{"compound": "LaLuSe3", "space_group": "P21/m, No. 11", "system": "(121) slab", "method": "r²SCAN+rVV10", "ionization potential (IP) [eV]": 5.6}
{"compound": "Nd10SiO4(AsO4)9", "space_group": "I-4, No. 82", "method": "r2SCAN meta-GGA", "volume [Å³ per atom]": 13}
{"compound": "IrTa7Nb7ReO40", "space_group": "P1, No. 1", "system": "(-112) slab", "method": "r2SCAN meta-GGA", "surface energy σ [J/m²]": 0.9}
{"compound": "NiPt3Al6", "space_group": "P-3m1, No. 164", "system": "(02-21) slab", "method": "RPBE", "C adsorption energy (RPBE) [eV]": 3.09, "O adsorption energy (RPBE) [eV]": -0.53, "RPBE adsorption energy difference E_ads(C) − E_ads(O) [eV]": 3.62}
{"compound": "marcasite-type cobalt ditelluride", "method": "r2SCAN meta-GGA", "maximum local magnetic moment [μB]": 1.17, "magnetization [T]": 0.17, "unsigned degree of spin polarisation at EF [%]": 100, "energy of the lowest non-ferromagnetic order relative to the ferromagnetic state [meV per magnetic atom]": 86}
{"compound": "Y4Rh3Pd9", "space_group": "Pm-3m, No. 221", "method": "r2SCAN meta-GGA", "shear modulus of elasticity [GPa]": 57, "elastic modulus [GPa]": 151}
{"compound": "HfTa2C3", "space_group": "P-3m1, No. 164", "method": "r2SCAN meta-GGA", "heat of formation [eV atom⁻¹]": -0.9}
{"compound": "wurtz-stannite Ag2CdSiS4", "method": "a hybrid's calculation of manganese's light (HSE06 ΔSCF on r²SCAN+U's structure, scaled to measurement)", "emission energy Eem of Mn²⁺ [eV]": 2.14}
{"compound": "Be6BCl3F12", "space_group": "R-3m, No. 166", "system": "(21-31) slab", "method": "r2SCAN meta-GGA", "ionization potential (IP) [eV]": 6.8}
{"compound": "LiCrF6", "space_group": "P-1, No. 2", "method": "r²SCAN+U+rVV10", "heat of formation [eV atom⁻¹]": -2.5}
{"compound": "theta-copper dialuminide", "space_group": "I4/mcm, No. 140", "method": "DFT (PBEsol)", "B0 [GPa]": 110, "measured": "bulk modulus = 113.4 GPa (4.2 K, ultrasonic pulse-echo)"}
{"compound": "ThAg35", "space_group": "P-6m2, No. 187", "method": "r2SCAN meta-GGA", "volume [Å³ per atom]": 18}
{"compound": "Nb3Sb2Te5", "space_group": "I-43m, No. 217", "system": "neutral Sb vacancy, Sb-rich growth conditions", "method": "r²SCAN+rVV10", "defect formation energy [eV]": 2.2}
{"compound": "molybdic anhydride", "space_group": "P212121, No. 19", "method": "r2SCAN meta-GGA", "B0 [GPa]": 31}
{"compound": "CaTiN2", "space_group": "Pmc21", "system": "(010) surface", "method": "DFT (PBEsol)", "ionization potential (IP) [eV]": 2.9}
{"compound": "Li3Ti8N12", "space_group": "Cmmm, No. 65", "method": "r2SCAN meta-GGA", "volume [Å³ per atom]": 10}